* Hf₂S₃Se (No. 11), free-standing 2D crystal, 3 layers: LDA VBM depth below vacuum 6.16 eV
* HfCoNiGa(110) surface (No. 216), 6.3 Å film: PBEsol work function φ 4.32 eV
* Ca₂PbBr₆ (No. 12), free-standing 2D crystal, 1 layer: r²SCAN+D3(BJ) (remark: doubtful) hole conductivity effective mass (directional harmonic mean) 1.743 m_e
* Ta₂Co₅NiAl₄ (No. 139): MACE-MPA-0 (machine-learned potential) incompressibility 191 GPa
* barium metatitanate(001) surface (No. 12), 18.1 Å film: GAM VBM depth below vacuum 5.91 eV
* AlPTe₂Se₂ (No. 1): MACE-MPA-0 (machine-learned potential) mean atomic volume 31.4 A^3/atom
* MgCd₃Zn₂S₆ (No. 8): r²SCAN conduction-band effective mass 0.19 m_e
* CsHSe, (100) thin film, about 10 Å thick (on the ordered crystal's own axes), with Na for the outermost Cs: PBEsol+D3(BJ) EA 2.14 eV
* Ag₂Cr₂TiSe₆ (No. 162): r²SCAN (remark: doubtful: it includes the strain energy of another functional's geometry) heat of formation -0.74 eV per atom
* LaRhNiAl₂ (No. 129): r²SCAN+rVV10 calculated VBM–CBM gap 0.00 eV
* α-divanadium pentoxide (No. 59), Al at the vanadium position, 1 in 8: RS-DDH calculated largest gap near EF 3.007 eV, calculated energy gap between occupied and unoccupied states 3.007 eV, net spin magnetisation per cell 2 μB, largest single-site spin moment (m_max) 1.478 μB; vs experimental value: undoped V2O5 (orthorhombic layered (Pmmn)): optical gap 2.3 eV (single crystal, 300 K, transmission EELS)
* post-perovskite magnesium metagermanate, Fe at the Ge position, 1 in 6: r²SCAN unit-cell parameter a 2.820 Å, unit cell dimension b 9.358 Å, length of lattice vector c 6.911 Å, mean distance between the dopant and its 6 nearest neighbours 1.936 Å, volume change per atom 0.266 %
* ReSeTe, free-standing 2D crystal: HISS+SOC EA 3.70 eV
* Mg₆LaCu₂ (No. 123), neutral antisite Mg on the La sublattice, 72-atom cell: HSE06 DOS within ~0.4 eV of EF 0.425 states/eV per atom
* BeZn₃S₄(100) surface (No. 121), 10.5 Å film: vdW-DF2 calculated direct band gap 1.251 eV
* Ga2GeBi (I-42d): r²SCAN-L DOS within ~0.2 eV of EF 0.511 states/eV per atom
* Pd₂Cu₇ (No. 162): HISS DOS within ~0.2 eV of EF 0.228 states/eV per atom
* LaScNi₂Sn₂ (No. 164): PBEsol heat of formation -0.71 eV per atom
* tellurium disulfide (No. 5), Bi at the S position, 1 in 16: LDA (remark: doubtful: it includes the strain energy of another functional's geometry) ΔE_sub 0.36 eV
* rhombohedral double perovskite La₂MnNiO₆: r²SCAN+rVV10 largest single-site spin moment (m_max) 2.762 μB; vs experimental value: La2MnNiO6 (double perovskite): ordered moment 3 μB (ceramic, for Mn, neutron diffraction)
* FrLiMgTe₂ (No. 119): PBEsol lowest optical phonon frequency at Γ (imaginary shown as negative) 43.46 cm-1
* Ta₂WO₆(001) surface (No. 136), 4.2 Å film: r²SCAN mean nearest-neighbour distance 1.967 Å, film thickness measured between the outermost atomic centers 2.590 Å, minimum distance between any two atoms 1.946 Å
* Ta₂Ni₅(110) surface (No. 72), 11.0 Å film: LDA work function φ 4.73 eV
* HfAuAg (No. 123): MACE-MPA-0 (machine-learned potential) second-order elastic constant C11 129.4 GPa, second-order elastic constant C12 142.5 GPa, second-order elastic constant C13 114.1 GPa, second-order elastic constant C33 277.4 GPa, second-order elastic constant C44 49.72 GPa
* BaAuP (No. 164), neutral Ba-site vacancy, 54-atom cell: r²SCAN+SOC DOS within ~0.4 eV of EF 0.136 states/eV per atom
* double perovskite tricalcium tellurate, H at the O position (site 2 of 3), 1 in 24: r²SCAN+D4 (remark: doubtful: it includes the strain energy of another functional's geometry) ΔE_sub 4.93 eV
* 6R-tantalum disulphide (No. 160), Cd at the Ta position (site 2 of 2), 1 in 8: HSE06 DOS within ~0.4 eV of EF 0.352 states/eV per atom
* BaSrRhGe (R3m), Mg substituting for Sr, 1 in 7: r²SCAN unit-cell parameter a 4.327 Å, length of lattice vector c 25.69 Å, mean distance between the dopant and its 6 nearest neighbours 2.841 Å, volume change per atom -1.473 %
* ScAlN2, (001) film, about 8 Å thick ({100} on the underlying cubic axes), with Ga for the outermost Sc: PBEsol VBM depth below vacuum 4.89 eV
* Mn₂Fe₅Co (No. 139): r²SCAN DOS within ~0.4 eV of EF 0.797 states/eV per atom, spin polarisation in the vicinity of the Fermi level -61.87 %, largest single-site spin moment (m_max) 3.349 μB
* PdPtNi₂Si₂ (No. 11): PBEsol heat of formation -0.72 eV per atom
* NbRhCo4 (F-43m), neutral N interstitial, 24-atom cell: vdW-DF2 DOS within ~0.4 eV of EF 1.420 states/eV per atom, spin polarisation in the vicinity of the Fermi level -41.69 %, net spin magnetisation per cell 17.55 μB, largest single-site spin moment (m_max) 1.226 μB